Computed values

According to HSE06, S substituting for N in LaHfNO2 (space group I212121) (1 in 6) has a calculated widest gap in the density of states around EF of 3.287 eV and a calculated gap between the highest occupied and lowest unoccupied levels of 0.000 eV. In experiments on undoped LaHfNO2 (Pnma), the band gap is 3.35 eV. At the PBEsol level, Ba2AuO2I(11-20) (space group R-3m, rhombohedral) (t_film = 6.5 Å) shows a specific surface energy of 0.5 J/m^2. According to r²SCAN, the (100) surface of Ba2ThS6 (space group P42/nmc) (8.2 Å film) has an ionisation energy of 4.4 eV. According to HSE06, the neutral point defect V_Al in Zr3Co2PdAl3 (space group P31m, trigonal) (periodic cell with 27 atoms) has a N(E) within ~0.4 eV of EF of 0.447 states/eV per atom. At the HISS level, Ca5ZnO6(010) (space group C2/m, monoclinic) (t_film = 5.0 Å) shows a calculated electronic band gap of 2.7 eV. According to HSE06, FrK2H3(11-20) (space group P-3m1, trigonal) (t_film = 8.3 Å) has a calculated electronic band gap of 3.1 eV. At the HISS level, the point defect Ti_W (site 3 of 5) in V2W5C2N5 (space group P3m1, trigonal) (20% Ti doping) shows a N(E) within ~0.4 eV of EF of 0.340 states/eV per atom. According to HSE06, the point defect Ga_Ge in ZrPtGe (space group P6_3mc, hexagonal) (1 in every 12 substituted) has an energy of substitution of -0.2 eV. According to HSE06, the point defect Se_Cd in chalcopyrite CdSiAs2 (1 in every 10 substituted) has a lattice parameter a of 5.972 Å, a lattice parameter c of 10.79 Å, a ⟨dNN⟩ (dopant site, 4-fold coordination) of 2.755 Å and a ΔV/V (per-atom volumes) of 0.217 %. At the PBEsol+SOC level, MnBiO4(110) (space group I4_1/amd, tetragonal) (t_film = 5.1 Å) (remark: doubtful: it includes the strain energy of another functional's geometry) shows a specific surface energy of 0.4 J/m^2. At the r²SCAN level, Zr5Mo (space group P-1, triclinic) shows a cell volume per atom of 22 Å3/atom. According to HSE06, the (100) surface of MgHg2Te3 (space group Cmc21) (6.9 Å film) has a CBM depth below vacuum of 3.6 eV.